Simulation summary

According to r2SCAN, NaCl-type LiH has an atomic volume of 8.0 Å^3/atom. Experiment gives it a volume of 8.16 Å³/atom (diffraction).
At the PBEsol+U+V level, V3MoO6 (space group R3) (element: V) shows an average linear-response Hubbard U of 6.03 eV, a mean extended Hubbard parameter V for metal–ligand pairs (linear response) of 1.09 eV and a fraction of d character at the top of the valence band in PBEsol+U+V of 61 %.
At the r²SCAN+rVV10 level, In3GaP4 (space group P-43m) shows a formation enthalpy of -0.38 eV per atom.
According to spin-polarised G₀W₀@HSE06, SrNi4O8 (space group R-3m) has a HSE06+G0W0 offset of the lowest empty d level above the conduction band minimum of 0.00 eV.